Crystal & Space group & System & Functional & Remark & Volume [Å3/atom] & experiment \\
\hline
Ba₅SrLa₂In₈ & No. 139 & (100) biaxial strain, ε = -1% & HSE06 & - & 35.5 & - \\
AsOF & No. 9 & (100) biaxial strain, ε = +3% & HSE06+D3 & - & 18.4 & - \\
Co2AuAl4 & Imm2 & - & HSE06 & - & 13.5 & - \\
cubic SrNbO₃ & - & - & TM & - & 13.2 & SrNbO3 (Pnma): volume 13.07 Å³/atom (diffraction) \\
MgCd₂Te₃ & No. 9 & - & PBEsol & - & 33.7 & - \\
Ti₃NiTe₆ & No. 148 & - & r2SCAN & - & 24.2 & - \\
tetragonal mercuric oxide & - & - & rev-vdW-DF2 & - & 14.6 & HgO (Imm2): volume 16.13 Å³/atom (diffraction) \\
layered perovskite strontium pyroniobate & No. 36 & -1% uniaxial deformation along [100] & r2SCAN & - & 13.9 & unstrained Sr2Nb2O7 (Cmc21): volume 13.58 Å³/atom (diffraction) \\
HfFeBC & No. 129 & (001) biaxial strain, ε = +4.5% & PET-OMat-S (machine-learned potential) & not the ground state & 11.3 & - \\
C₄H₄N₈O₂ & No. 14 & P = 3 GPa & rVV10 & - & 8.9 & C4H4N8O2 (P21/c) at ambient pressure: volume 10.03 Å³/atom (153 K, diffraction) \\
Sr₂In₆Cd & No. 164 & - & HSE06 & - & 28.3 & - \\
GaIn₃AlN₅ & No. 160 & - & PBEsol & - & 13.6 & - \\
Nb₃Zr₂W₃ & No. 71 & - & r2SCAN & - & 18.1 & - \\
Hf₅Pt₃ & No. 123 & - & PET-OMat-S (machine-learned potential) & - & 19.3 & - \\
MgHgSi₂As₄ & No. 39 & - & PBEsol & - & 23.8 & - \\
BaSrMgGa2Sb4 & Cm & - & SevenNet-l3i5 (machine-learned potential) & doubtful: it relaxed to a cell whose proportions differ from the given one's by over 8% & 29.8 & - \\